First-principles data

Compound & Space group & Case & Theory & Result & observed \\
\hline
Fe3Mn3Ge2 & Amm2, no. 38 & substitutional cobalt impurity at the manganese site (site 1 of 2), with 8.33% cobalt & DFT-PBE & a 4.163 angstrom; b 5.152 angstrom; c lattice constant 8.929 angstrom; average nearest-neighbor distance at the 12-coordinate dopant site 2.560 angstrom; relative change in volume per atom 0.046 % & - \\
Hg2AsI & R3m & Se substituting for I, 1 in 7 & DFT (LDA) & a 4.405 angstrom; c lattice constant 22.13 angstrom; average nearest-neighbor distance at the 4-coordinate dopant site 2.695 angstrom; relative change in volume per atom -2.294 % & - \\
HfCl4 (hafnium tetrachloride) & P2/c, no. 13 & - & PBE+D3(BJ) & a 6.340 angstrom; b 7.430 angstrom; c lattice constant 6.197 angstrom; theoretical density 3.843 g/cm³; avg. NN distance rNN 2.383 angstrom; angle between the a and c axes of the conventional cell 108.5 degrees & a = 6.327, b = 7.377, c = 6.2 Å (diffraction, on the paper's own axes), density 3.9 g/cm³ \\
InAl3O6 & R3 & Pb substituting for Al (site 3 of 3), 1 in 12 & DFT-PBEsol & a 5.061 angstrom; c lattice constant 13.51 angstrom; average nearest-neighbor distance at the 6-coordinate dopant site 2.250 angstrom; relative change in volume per atom 5.390 % & - \\